When Heusler Ru2MnGa (space group Fm-3m) is calculated with LDA (remark: in its own antiferromagnetic order), the magnetic moment is 0.0 Bohr magnetons per atom.

We ran AM05 on CsCl-type thallium bromide (space group Pm-3m) and found that its formation enthalpy is -0.8 eV atom⁻¹. In the lab, it shows a formation enthalpy of -172 kJ/mol (298 K).

When lithium metagermanate (Li2GeO3) (space group Cmc2_1) is calculated with HSEsol, the compression modulus is 76 GPa.

When K3B6O10Br (space group R3m) is calculated with r²SCAN+rVV10, the V/N is 13 Å^3/atom. In experiments on it, the volume is 13.08 Å³/atom (293 K, diffraction).

When perovskite gadolinium scandate is calculated with r²SCAN+D3, the spin moment at the Gd site is 6.85 Bohr magnetons.

We ran HSE06 on Lu5Ge3 (space group P63/mcm) and found that its V/N is 23 Å^3/atom.

We ran vdW-DF-cx on CeB6 (space group Pm-3m) and found that its V/N is 10 Å^3/atom. Measurements on it find a volume of 10.16 Å³/atom (338 K, diffraction).

When α-lithium nitride is calculated with r²SCAN+D4, the a-axis length is 3.601 angstrom and the lattice constant c is 3.845 angstrom. Measurements on it find a = 3.66, c = 3.88 Å (C32 type (approximately)).

When B2 cobalt aluminide (space group Pm-3m) is calculated with rVV10, the V/N is 12 Å^3/atom.

We ran PBEsol on Mn3Al2Si3O12 (space group Ia-3d) and found that its compression modulus is 169 GPa. Measurements on it find a bulk modulus of 177.6 GPa (isothermal).

When antimony sulfobromide (SbSBr) (space group Pnma) is calculated with rev-vdW-DF2, the theoretical energy gap is 1.6 eV. Experiment gives it a band gap of 2.2 eV.

We ran rev-vdW-DF2 on marcasite-type osmium diantimonide and found that its a-axis length is 5.993 angstrom, its lattice parameter b is 6.742 angstrom and its lattice constant c is 3.240 angstrom. As measured, it has a = 5.941, b = 6.687, c = 3.211 Å (diffraction, on the paper's own axes).

We ran RPBE on CsTa3O6(SeO3)2 (space group P-3m1) and found that its V/N is 17 Å^3/atom. Experiment gives it a volume of 15.47 Å³/atom (293 K, diffraction).

We ran LAK on alpha-titanium silicon carbide and found that its formation enthalpy is -0.8 eV atom⁻¹.

When RbInS2 (space group C2/c) is calculated with HSE06, the formation enthalpy is -1.1 eV atom⁻¹.

When TlAgTe2 (space group I-4m2) is calculated with MS2, the V/N is 28 Å^3/atom. As measured, it has a volume of 29.23 Å³/atom (diffraction).

We ran PBE on zircon-type yttrium arsenate and found that its a-axis length is 7.140 angstrom and its lattice constant c is 6.337 angstrom. In experiments on it, a = 7.039, c = 6.272 Å (chernovite, single crystal).

We ran SCAN on cubic cesium tin chloride (space group Pm-3m) and found that its V/N is 34 Å^3/atom. In the lab, it shows a volume of 33.35 Å³/atom (diffraction).

We ran r²SCAN+D3 on Ni3Sn-type lanthanum trialuminide (space group P6_3/mmc) and found that its V/N is 22 Å^3/atom.

We ran optB88-vdW on PbTaSe2 (space group P-6m2) and found that its formation enthalpy is -0.7 eV atom⁻¹.

When hexagonal graphite (carbon) is calculated with SCAN, the a-axis length is 2.452 angstrom and the lattice constant c is 6.958 angstrom. Experimentally, it has a = 2.463, c = 6.712 Å (hexagonal graphite, x-ray diffraction).

We ran HSE06+D3 on terbium orthoferrite (TbFeO3) (space group Pnma) and found that its V/N is 11 Å^3/atom. Measurements on it find a volume of 11.39 Å³/atom (diffraction).

We ran LAK on alpha-manganese arsenide and found that its magnetic moment is 1.9 Bohr magnetons per atom. Experimentally, it has a saturation moment per atom of 1.725 μB (hexagonal NiAs-type, 4.2 K).

When A15 Ti3Ir is calculated with rVV10, the magnetic moment is 0.0 Bohr magnetons per atom.